Simulation summary

Calculations on perovskite-type Sc3BIn with DFT (PBE) yield a density ρ of 4.191 g/cm^3, an average distance from each atom to its closest neighbor of 2.540 Å, a length of lattice vector a of 4.691 Å and a mean In-site bond distance (CN = 12) of 3.317 Å. Experimentally, it has a = 4.56 Å (diffraction).
Calculations on K2TaAsO6 (space group Fm-3m, #225) with HSE06@PBE yield a theoretical bandgap of 3.44 eV.
Calculations on WAs (space group P63mc) with r2SCAN meta-GGA yield an electronic DOS in a window of about ±0.2 eV centered on the Fermi energy of 0.890 states/eV per atom.
With DFT (PBE), we obtain for AlSi2NbO8 (space group I-4m2, #119) a lowest optical phonon frequency at Γ (imaginary shown as negative) of -77.75 cm⁻¹, a mean high-frequency relative permittivity of 4.445, a n_avg (long-wavelength limit, mean over directions) of 2.108 and a birefringence (ne − no) of 0.082.
With DFT (PBEsol), we obtain for CaPb2 (space group P6_3/mmc, #194) (same cell size and shape as CaIn2) an electronic DOS in a window of about ±0.4 eV centered on the Fermi energy of 0.463 states/eV per atom and a maximum phonon frequency at Γ (simulation cell) of 184.5 cm⁻¹.
With r2SCAN meta-GGA, we obtain for NaCo4BiO7 (space group Cmc2_1, #36) a magnetic moment of 0.00 μB per atom.
With PW91+U, we obtain for LaHF (space group F-43m) (at 12 GPa) a volume per atom of 14.3 Å³ per atom.
With rev-vdW-DF2, we obtain for WMoSeTe3 (space group P3m1) (+1.2% biaxial strain in the (0001) plane) a theoretical minimum direct band gap of 0.553 eV.
With SevenNet-0 (machine-learned potential), we obtain for Cd3SSeTe (space group P3m1, #156) a lowest optical phonon frequency at Γ (imaginary shown as negative) of -34.09 cm⁻¹.
Calculations on a sheet of WSSe with HSE06@PBE yield a theoretical minimum direct band gap of 2.372 eV.
Calculations on PdCo3 (space group Cmmm, #65) with EAM (force field) (remark: without LO-TO splitting) yield a highest Γ-point phonon frequency of 290 cm⁻¹.
Calculations on ordered Sn0.5Si0.5C (space group P-6m2, #187) with r2SCAN+rVV10 yield an effective mass of electrons of 0.34 m_e.
Calculations on AlW3 (space group R-3m, #166) with optB88-vdW yield an electronic DOS in a window of about ±0.2 eV centered on the Fermi energy of 0.658 states/eV per atom and an average band velocity magnitude at EF of 4.695 10⁵ m/s.
With GFN1-xTB (tight binding), we obtain for GeSi4 (space group R-3m) a bulk modulus of 82 GPa.
With DFT-LDA, we obtain for Hf3Nb2C5 (space group R-3m, #166) a length of lattice vector a of 3.195 Å, a c of 39.11 Å, a density ρ of 11.26 g/cm^3, an average distance from each atom to its closest neighbor of 2.251 Å, a shortest center-to-vertex distance in the Nb coordination polyhedron of 2.224 Å and a longest Nb–neighbour distance in the first coordination sphere of 2.242 Å.
With DFT (PBE), we obtain for dhcp Al (space group P63/mmc) a lowest optical phonon frequency at Γ (imaginary shown as negative) of 80.71 cm⁻¹.